Pd2In3 intermetallic (space group C2/m, #12), at 0.5 GPa by PBEsol -> unit cell dimension a 5.547 Å, lattice parameter b 3.152 Å, lattice parameter c 11.04 Å, crystallographic density D_x 9.712 g/cc, mean nearest-neighbour distance 2.761 Å, avg. NN distance at the Pd site (12 neighbors) 2.970 Å
lanthanum nickel tin oxide (La2NiSnO6) (space group P2_1/c, #14), no spin by PBE -> unit cell dimension a 5.643 Å, lattice parameter b 5.809 Å, lattice parameter c 9.784 Å, crystallographic density D_x 6.937 g/cc, mean nearest-neighbour distance 2.150 Å
PdNi5 (space group P-6m2) by LDA (VWN) -> magnetic moment per atom 0.59 μB per atom
Ti2MoFe intermetallic (space group P2/m, #10), +1% uniaxial strain along [001] by PBE -> D(E) averaged from about 0.2 eV below to about 0.2 eV above E_F 1.129 states/eV per atom, Fermi-surface average of v_F 3.109 10⁵ m/s, spin polarisation near the Fermi level -1.74 %, max. atomic spin moment m_s 1.015 μB, total energy per atom referenced to zero strain 0.545 meV atom⁻¹, σ (uniaxial, tension positive) 1.212 GPa
Hf2Ag intermetallic (space group I4/mmm, #139) by PBE (remark: without LO-TO splitting) -> ω_max(Γ) 156 cm⁻¹
cubic PbTiO3 (space group Pm-3m) by PET-MAD-S 1.6 (machine-learned potential) -> volume 12.2 Å³/atom [experiment: PbTiO3 (P4mm): volume = 12.67 Å³/atom (158 K, diffraction)]
scandium indium gallium nitride (ScInGaN3) (space group P3m1, #156) by PBE -> E_form -0.67 eV/atom
Hg2SSe (space group P-4m2, #115), -0.5% biaxial strain in the (001) plane by revPBE (remark: doubtful: it includes the strain energy of another functional's geometry) -> total energy per atom referenced to zero strain 0.745 meV atom⁻¹
Ni4SiGe3 (space group R3) by PBE -> E_form -0.21 eV/atom
InCd2PO2 (space group I4/mmm, #139) by PBEsol -> unit cell dimension a 4.207 Å, lattice parameter c 11.68 Å, crystallographic density D_x 6.467 g/cc, mean nearest-neighbour distance 2.315 Å
nickel silicide (Ni3Si) (space group Pm-3m, #221) by PBEsol -> Fermi-surface average of v_F 1.666 10⁵ m/s
Sr2PbTiO6 (space group I4/m) by RPBE (remark: doubtful) -> hole effective mass m_h* harmonically averaged over directions 2.372 m₀
MgSnO2 (space group Imma), Imma order by r2SCAN+D3(BJ)-ATM -> volume 16.4 Å³/atom
YZnGaO4 (space group R3m), -1.6% biaxial strain in the (10-10) plane by PBEsol -> total energy per atom referenced to zero strain 5.113 meV atom⁻¹, average in-plane stress (tensile positive) -3.869 GPa
PbSn (space group R-3m), +3% biaxial strain in the (10-10) plane by r2SCAN (remark: doubtful) -> total energy per atom referenced to zero strain 2.531 meV atom⁻¹
FeNiHf2O6 (space group R3) by PBEsol -> unit cell dimension a 5.305 Å, lattice parameter c 13.77 Å, crystallographic density D_x 8.421 g/cc, mean nearest-neighbour distance 2.035 Å, min. Ni–1NN distance 2.087 Å, largest Ni–ligand distance in the first coordination shell 2.127 Å